r²SCAN+rVV10 gives monazite EuPO4 a calculated energy gap of 0.4 eV.

AM05 predicts that perovskite KNiF3 in Pm-3m has a B0 of 80 GPa. Measurements on KNiF3 (Pm-3m) find a bulk modulus of 85.07 GPa (perovskite, 298 K, adiabatic, ultrasonic pulse).

PBE0 predicts that rock-salt SmS in Fm-3m (4f electrons in the valence) has a B0 of 50 GPa. When it is measured, the bulk modulus is 47.5 GPa (black (semiconducting), approximate).

optB88-vdW predicts that beta-SiC has a cell volume per atom of 11 Å³ per atom. Experiment gives SiC (F-43m) a volume of 10.35 Å³/atom (diffraction).

HSE06 with spin-orbit coupling gives Tl4Nb2S11 in P-1 (on the r2SCAN+rVV10 structure) a calculated energy gap of 1.8 eV.

revPBE+D3 gives huntite-type YAl3(BO3)4 a heat of formation of -2.8 eV atom⁻¹.

AM05 predicts that Rb in Im-3m has a cell volume per atom of 91 Å³ per atom. When it is measured, the volume is 88.14 Å³/atom (77 K, diffraction).

revPBE+D3 predicts that NaCl-type SrTe has a calculated Eg (direct) of 2.47 eV. In the lab, SrTe (Fm-3m) shows a smallest direct gap of 3.6 eV (optical spectroscopy).

HSE06 gives MnWO4 in P2/c a Mn spin magnetic moment ms of 4.20 Bohr magnetons. When MnWO4 (P2/c) is measured, the ordered moment is 4.42 μB (for Mn).

revTPSS predicts that Zn3P2S8 in P-4n2 has a cell volume per atom of 21 Å³ per atom. When it is measured, the volume is 21.31 Å³/atom (diffraction).

r²SCAN+rVV10 gives alpha-KHF2 a cell volume per atom of 13 Å³ per atom. Measurements on KHF2 (I4/mcm) find a volume of 13.68 Å³/atom (diffraction).

r2SCAN gives Ni2ZrSn in Fm-3m a cell volume per atom of 15 Å³ per atom. In experiments on it, the volume is 15.38 Å³/atom (diffraction).

revPBE+D3 predicts that Bi12SiO20 in I23 has a heat of formation of -1.4 eV atom⁻¹.

MS2 gives K2Cd(CN)4 in Fd-3m an aggregate shear modulus of 3.16 GPa, an isotropic modulus of elasticity E of 8.89 GPa, an isotropic Poisson's ratio of 0.409, a stiffness matrix element C11 of 21.3 GPa, a stiffness matrix element C12 of 13.7 GPa and a stiffness matrix element C13 of 13.7 GPa.

PBE predicts that CdI2-type TiTe2 has a lattice constant a of 3.759 Å and a unit-cell parameter c of 6.976 Å. In experiments on it, a = 3.766, c = 6.491 Å (octahedral coordination).

r²SCAN0 predicts that B1 LuN has a lattice constant a of 4.746 Å. Experiment gives LuN (Fm-3m) a = 4.74 Å (B1).

revPBE+D3 gives BaSrTi2O6 in Fm-3m a heat of formation of -3.1 eV atom⁻¹.

r2SCAN predicts that m-Li2ZrO3 has a lattice constant a of 5.371 Å, a b of 9.034 Å, a unit-cell parameter c of 5.397 Å and a β angle of 112.03 deg. Measurements on it find a = 5.422, b = 9.022, c = 5.419 Å (neutron powder diffraction, on the paper's own axes).

BEEF-vdW predicts that Rb2Zn3(SeO3)4 in P21/c has a heat of formation of -1.2 eV atom⁻¹.

PBE+D3 predicts that elpasolite Cs2AgInCl6 has a lattice constant a of 10.513 Å. When it is measured, a = 10.47 Å (cubic double perovskite (elpasolite), 300 K, powder XRD).

LDA predicts that rocksalt MgS in Fm-3m has a cell volume per atom of 17 Å³ per atom. Measurements on it find a volume of 17.61 Å³/atom (diffraction).

HSEsol gives hcp Cd an aggregate shear modulus of 31.0 GPa, an isotropic modulus of elasticity E of 79.2 GPa, an isotropic Poisson's ratio of 0.277, a stiffness matrix element C11 of 133 GPa, a stiffness matrix element C12 of 43.2 GPa and a stiffness matrix element C13 of 42.2 GPa. Measurements on it find a shear modulus of 24 GPa (polycrystal, cast block, average over directions, torsion), a Young's modulus of 62.6 GPa (hcp), a Poisson's ratio of 0.3 (293 K, isotropic solid), a C11 of 110 GPa (hexagonal, single crystal, 293 K, isothermal), a C12 of 39.8 GPa (hcp, single crystal) and a C13 of 39.9 GPa (hexagonal, single crystal, 300 K).

LDA predicts that ICl in P21/c has a lattice constant a of 11.216 Å, a b of 4.174 Å, a unit-cell parameter c of 11.593 Å and a β angle of 118.15 deg.

rev-vdW-DF2 gives TaCl5 in C2/m a heat of formation of -1.5 eV atom⁻¹. In experiments on it, the formation enthalpy is -859 kJ/mol (monoclinic, 298 K).